DFT results

PbBi (space group Pm-3m) / PET-OMAD-S (machine-learned potential) / average volume per atom: 30.1 Å^3/atom
hcp iridium (space group P63/mmc), (0001) plane strained biaxially by -2% / GFN1-xTB (tight binding) / average volume per atom: 15.0 Å^3/atom; vs measured: unstrained Ir (Fm-3m): volume 14.15 Å³/atom (diffraction)
AgInSe2 (space group I4/mcm) / LDA / average volume per atom: 21.5 Å^3/atom; vs measured: AgInSe2 (I-42d): volume 27.27 Å³/atom (diffraction)
NaBiSeTe (space group R3m) / PET-MAD-S 1.6 (machine-learned potential) / average volume per atom: 30.0 Å^3/atom
Li16Ta2N8O (space group R-3), (0001) plane strained biaxially by -0.75% / PBE / average volume per atom: 9.7 Å^3/atom
Na4TiP2O9 (space group Cmme) / PET-OMAD-S (machine-learned potential) / average volume per atom: 13.0 Å^3/atom
ordered Si0.5Sn0.5 (space group Imm2) / r2SCAN / average volume per atom: 27.2 Å^3/atom
hexagonal gallium(III) nitride, initial structure: wurtzite / GFN1-xTB (tight binding) / average volume per atom: 13.0 Å^3/atom; vs measured: volume 11.52 Å³/atom (diffraction)
ordered GeS0.8Se1.2 (space group P-3m1), (0001) plane strained biaxially by +2.4% / vdW-DF-C09 / average volume per atom: 21.2 Å^3/atom
Ca3La3Sn2 (space group Pmmm) / PBEsol / average volume per atom: 30.6 Å^3/atom
TiCrC2 (space group R-3m), ε_[0001] = -3.6%, uniaxial / PBEsol / average volume per atom: 8.8 Å^3/atom
ordered TaAs0.5P0.5 (space group Imm2), ε_[010] = -0.5%, uniaxial / MACE-MPA-0 (machine-learned potential) / average volume per atom: 16.5 Å^3/atom
BaGeF6 (space group R-3m), +1.6% biaxial strain in the (0001) plane / WC / average volume per atom: 14.2 Å^3/atom; vs measured: unstrained BaGeF6 (R-3m): volume 13.63 Å³/atom (diffraction)
Cd2BiAsS6 (space group P-31c) / PBE / average volume per atom: 25.7 Å^3/atom
CuCo3 (space group P-6m2) / r2SCAN / average volume per atom: 10.9 Å^3/atom
In2SSe2 (space group P-3m1), -2% biaxial strain in the (0001) plane / r²SCAN+D3(BJ) / average volume per atom: 24.2 Å^3/atom
Sc5C3N (space group P63mc) / MACE-MPA-0 (machine-learned potential) / average volume per atom: 15.2 Å^3/atom
Li2Ca4AgCd (space group R-3m) / PBE+D3 / average volume per atom: 27.7 Å^3/atom
ordered In0.5Ga0.25Al0.25N (space group Cm) / r2SCAN / average volume per atom: 13.0 Å^3/atom
trigonal LN, (0001) plane strained biaxially by +3% / PET-MAD-S 1.6 (machine-learned potential) / average volume per atom: 11.0 Å^3/atom; vs measured: unstrained LiNbO3 (R3c): volume 10.61 Å³/atom (293 K, diffraction)
M'-type yttrium tantalate / PBE / average volume per atom: 12.6 Å^3/atom; vs measured: volume 12.25 Å³/atom (diffraction)
RuPdGe2 (space group P21) / PET-OMat-S (machine-learned potential) / average volume per atom: 15.0 Å^3/atom
ordered Sc0.6In0.4N (space group Immm), at 10 gigapascals / PET-OMat-S (machine-learned potential) / average volume per atom: 11.5 Å^3/atom
trigonal selenium (space group P3121) / PBE / average volume per atom: 29.5 Å^3/atom; vs measured: volume 27.26 Å³/atom (diffraction)